First-principles data

formula & symmetry & case & measured & method & remark & result \\
\hline
MnSe₂O₅(001) surface & C2/c, no. 15 & t_film = 5.1 Å & - & HISS & - & electron affinity 2.0 eV \\
RaAgSF & P4/nmm, no. 129 & Hg_Ag, substitution level 1/8 & - & r²SCAN+rVV10 & - & net spin moment of the cell 1 μB; largest spin moment on one atom 0.226 μB \\
Ru₂Ni₃Al₅ & Cmmm, no. 65 & - & - & HSE & - & volume 12 Å³ per atom \\
WMoAl2 & P4mm & - & - & HSE03+SOC & - & density of states within about 0.2 eV of the Fermi level 0.368 states/eV per atom; mean Fermi velocity 5.225 10⁵ m/s \\
MgSc₃Fe₈ & R3m, no. 160 & v_Sc× (next to 12 Fe, 3 Mg and 1 Sc), 36-atom simulation cell, with respect to the elemental phases & - & MACE-MPA-0 (machine-learned potential) & - & defect formation energy 3.4 eV \\
V₂CoPd(110) surface & P4/mmm, no. 123 & t_film = 3.7 Å & - & MS-PBEl & - & density of states within about 0.2 eV of the Fermi level 1.431 states/eV per atom \\
Mn₂CoAl & F4̄3m, no. 216 & Re_Co, substitution level 1/8 & - & r²SCAN & doubtful & substitution energy 0.4 eV \\
MnPtCu₂ & P4/mmm, no. 123 & v_Pt×, 32-atom simulation cell, with respect to the elemental phases & - & PET-OMat-S (machine-learned potential) & - & defect formation energy 2.4 eV \\
rock-salt YSb & Fm-3m & (001) surface, 12.2 Å film & - & HSE & - & work function 4.0 eV \\
CuTi₄InSe₈ & I4̄m2, no. 119 & - & - & WC & - & density of states within about 0.4 eV of the Fermi level 0.590 states/eV per atom; spin polarisation near the Fermi level 52.93 %; largest spin moment on one atom 0.812 μB \\
RuPt₂NiAl₄ & I4/mmm, no. 139 & Ru_Ni×, 32-site supercell & - & GGA-PBEsol & - & density of states within about 0.4 eV of the Fermi level 0.308 states/eV per atom \\
Nb₂Pd & Fmmm, no. 69 & - & - & r²SCAN & - & volume 17 Å³ per atom \\
Hf3Zr2S8Te2 & P-3m1 & Cl substituting for S (site 1 of 4), 1 in 32 & - & BEEF-vdW & - & density of states within about 0.4 eV of the Fermi level 0.261 states/eV per atom \\
La₂ZnO₄ & C2/m, no. 12 & - & - & DFT-LDA & doubtful: it includes the strain energy of another functional's geometry & energy of formation -3.0 eV per atom \\
CdZn₇SeTe₇ & Pm, no. 6 & Znᵢ×, 32-atom simulation cell, with respect to the elemental phases & - & r²SCAN+SOC & doubtful: it includes the strain energy of another functional's geometry & defect formation energy 2.1 eV \\
Zn₃SSeTe(100) surface & Imm2, no. 44 & t_film = 8.1 Å & - & GGA-PBEsol & - & surface energy 0.4 J/m² \\
Hf₅Ta₂C₇ & P1̄, no. 2 & Hf_Ta×, 28-site supercell & - & r²SCAN & - & density of states within about 0.4 eV of the Fermi level 0.168 states/eV per atom \\
Ca2MnO4 & Pbam & (010) surface, 13.9 Å film & - & r²SCAN & - & electron affinity 2.9 eV \\
CaGa₂Sn & Pnma, no. 62 & - & - & r²SCAN+D3(BJ) & - & energy of formation -0.4 eV per atom \\
TaAs & P6₃/mmc, no. 194 & - & - & GGA-PBEsol & - & density of states within about 0.2 eV of the Fermi level 0.293 states/eV per atom; mean Fermi velocity 4.036 10⁵ m/s \\
CaCu₂O₃ & Pmmn, no. 59 & - & - & r²SCAN+D3(BJ) & - & density of states within about 0.4 eV of the Fermi level 0.273 states/eV per atom \\
Ti₃Sn & Pmmn, no. 59 & - & - & BEEF-vdW & - & energy of formation -0.3 eV per atom \\
CuFeSb(100) surface & P4/nmm, no. 129 & t_film = 3.8 Å & - & r²SCAN & - & calculated band gap 0.0 eV \\
YRh₂B₂C & - & thin film exposing the (100) face, thickness: approx. 8 Å & - & HSE & doubtful & work function 4.3 eV \\
TaRh₃ & P6₃/mmc, no. 194 & - & TaRh3 (Pm-3m): volume = 14.38 Å³/atom (diffraction) & MACE-MPA-0 (machine-learned potential) & - & volume 15 Å³ per atom \\
MnCo₅Ga₄ & P4/mmm, no. 123 & - & - & MACE-MPA-0 (machine-learned potential) & - & volume 12 Å³ per atom \\
Ta₂W₂SSe₇ & P3m1, no. 156 & v_Ta× (site 1 of 2), 48-atom simulation cell, with respect to the elemental phases & - & HSE06+D3(BJ) & doubtful: it includes the strain energy of another functional's geometry & defect formation energy 4.7 eV \\
Ru2Ir3Co2 & C2/m & (100) surface, 13.0 Å film & - & r²SCAN+rVV10 & - & density of states within about 0.2 eV of the Fermi level 1.063 states/eV per atom; spin polarisation near the Fermi level -16.61 %; largest spin moment on one atom 2.064 μB \\
CoSn2 & I4/mcm & - & - & DFT-LDA & - & density of states within about 0.4 eV of the Fermi level 0.556 states/eV per atom \\
Au₃Ag₂In & Pmmn, no. 59 & - & - & r²SCAN+D3(BJ) & - & density of states within about 0.4 eV of the Fermi level 0.258 states/eV per atom \\
CaRu2BGe2 & P4/mmm & Fe substituting for Ru, 1 in 8 & - & HSE & - & density of states within about 0.4 eV of the Fermi level 0.251 states/eV per atom \\
WMoRh₂ & Pmm2, no. 25 & v_W×, 32-atom simulation cell, with respect to the elemental phases & - & r²SCAN+rVV10+SOC & - & defect formation energy 2.9 eV \\